Calculated properties

Crystal, Space group, System, Theory, Remark, Volume [Å³ per atom], experiment
MnSO4, Cmcm, spins ferromagnetic, r²SCAN, -, 12.0, MnSO4 (Cmcm): volume = 12.09 Å³/atom (diffraction)
rock-salt strontium sulphide, -, -, r²SCAN, -, 27.6, volume = 27.27 Å³/atom (diffraction)
Ge3Si2C, P3m1, -, MACE-MPA-0 (machine-learned potential), -, 18.4, -
rock-salt lead(II) telluride, -, -2% [001] uniaxial strain, revPBE, -, 35.5, "unstrained PbTe (Fm-3m): volume = 33.36 Å³/atom (120 K, diffraction)"
SiGeO4, Cmmm, -, PET-MAD-S 1.6 (machine-learned potential), -, 8.5, -
ScCl, R-3m, -, vdW-DF-C09, -, 22.4, -
Ni3Ag3Sn2, P4mm, at 6 GPa, MACE-MPA-0 (machine-learned potential), -, 15.3, -
HgBe3S4, Pm, at 4.5 GPa, PBEsol, -, 15.8, -
Pt2IrNiSi4, Pm, +1.5% [001] uniaxial strain, PET-MAD-S 1.6 (machine-learned potential), -, 14.2, -
GaAl6BSb8, P-42m, -, PET-OMAD-S (machine-learned potential), -, 27.5, -
BeZnO2, P3m1, -1% [1-100] uniaxial strain, PBE, -, 9.5, -
LiC, P-6m2, -, MACE-MPA-0 (machine-learned potential), doubtful: it relaxed to a cell whose proportions differ from the given one's by over 8%, 8.6, LiC (Immm): volume = 11.99 Å³/atom (diffraction)
La2TiInO6, P4/mmm, -, SevenNet-0 (machine-learned potential), -, 13.5, -
CoNi3Si4, Pm, +3% (010) biaxial strain, GFN1-xTB (tight binding), -, 13.5, -
TaNbN2, Pmm2, +2% (001) biaxial strain, PET-OMat-S (machine-learned potential), -, 11.4, -
barium silicide, P6/mmm, -, PET-MAD-S 1.6 (machine-learned potential), -, 25.0, volume = 26.87 Å³/atom (diffraction)
Pt3Zn3Sn2, R3m, -, PET-OMAD-S (machine-learned potential), -, 18.7, -
RuIr3O8, R-3, -, PBE, -, 9.9, -
zinc telluride, P6_3mc, -, Stillinger-Weber (force field), -, 28.4, ZnTe (F-43m): volume = 28.22 Å³/atom (diffraction)
BiTaSe4, Cm, -, PBE+D3(BJ), -, 25.0, -
hafnium dioxide, P-3m1, -, PET-OMat-S+D3(BJ) (machine-learned potential), -, 13.7, HfO2 (P21/c): volume = 11.53 Å³/atom (diffraction)
NaCuO, I4/mmm, -3% (100) biaxial strain, PBE, -, 15.1, unstrained NaCuO (I4/mmm): volume = 15.27 Å³/atom (diffraction)
Zn2PH, P-6m2, at 6 GPa, AM05, -, 14.9, -
SnSi2Ge3, P3m1, -, PBE, -, 24.5, -
Mn3SnSeO8, Fdd2, -, PBE+U, -, 14.1, -
vacancy-ordered double perovskite potassium bromoplatinate, -, -, PBE, -, 32.8, volume = 30.80 Å³/atom (diffraction)
GdCo2Si2, I4/mmm, -1.2% uniaxial strain along [001], PBE, -, 14.8, -
Y3Sc4N7, C2/m, -, PET-OMat-S (machine-learned potential), -, 12.9, -
WReTe4, P-6m2, -, rev-vdW-DF2, -, 25.6, -
ZrGa2-type TiAl2, -, +1% [010] uniaxial strain, LDA, -, 15.3, unstrained TiAl2 (Cmmm): volume = 16.09 Å³/atom (diffraction)
Ni2GeSi, P21/m, -1% biaxial strain in the (001) plane, SevenNet-0 (machine-learned potential), -, 12.8, -
tetragonal silicon(IV) sulfide, I-42d, +1.5% (001) biaxial strain, LDA, -, 21.0, unstrained SiS2 (I-42d): volume = 21.34 Å³/atom (diffraction)